Simulation summary

Q: What does r2SCAN+rVV10 give for EuRu4Sb12 in Im-3?
A: The lattice constant a is 9.304 Å.
Experimentally, it has a = 9.282 Å (filled skutterudite).

Task: estimate the PBE result for rubidium tetrachlorocuprate in Cmce.
Answer: lattice constant a 15.761 Å, lattice constant b 7.329 Å and lattice constant c 7.329 Å
As measured, it has a = 15.534, b = 7.197, c = 7.187 Å (diffraction, on the paper's own axes).

Task: estimate the PBEsol result for hexagonal indium(III) nitride.
Answer: lattice constant a 3.536 Å and lattice constant c 5.712 Å
When it is measured, a = 3.548, c = 5.703 Å.

Q: What does AM05 give for bcc Fe in Im-3m?
A: The lattice constant a is 2.786 Å.
In experiments on it, a = 2.87 Å (approximate).

Q: What does PBE0 give for TmAu2 in I4/mmm?
A: The lattice constant a is 3.671 Å and the lattice constant c is 8.945 Å.
In the lab, it shows a = 3.648, c = 8.9 Å (MoSi2 type).

Q: What does RPBE give for L12 TaRh3?
A: The lattice constant a is 3.913 Å.
Experiment gives TaRh3 (Pm-3m) a = 3.86 Å.

Task: estimate the r2SCAN+rVV10 result for KEuGeS4 in P21.
Answer: lattice constant a 6.617 Å, lattice constant b 6.665 Å, lattice constant c 8.522 Å and cell angle β 107.71 degrees

Task: estimate the vdW-DF2 result for cubic Laves phase LuIr2.
Answer: lattice constant a 7.706 Å
In the lab, it shows a = 7.46 Å (diffraction).

Q: What does vdW-DF2 give for ZrSi2 in Cmcm?
A: The lattice constant a is 3.775 Å, the lattice constant b is 15.393 Å and the lattice constant c is 3.733 Å.
Experimentally, it has a = 3.706, b = 14.735, c = 3.672 Å (diffraction, on the paper's own axes).

Task: estimate the vdW-DF3-opt2 result for palladium iodate in Pbca.
Answer: lattice constant a 5.738 Å, lattice constant b 5.958 Å and lattice constant c 15.123 Å
As measured, it has a = 5.839, b = 6.037, c = 15.071 Å (293 K, diffraction, on the paper's own axes).

Q: What does optB86b-vdW give for LaNiO2 in P4/mmm?
A: The lattice constant a is 3.933 Å and the lattice constant c is 3.355 Å.
Measurements on it find a = 3.958, c = 3.363 Å (infinite-layer tetragonal, 300 K, powder XRD).

Q: What does BEEF-vdW give for LaRu4P12 in Im-3?
A: The lattice constant a is 8.120 Å.
Experiment gives it a = 8.06 Å (filled skutterudite).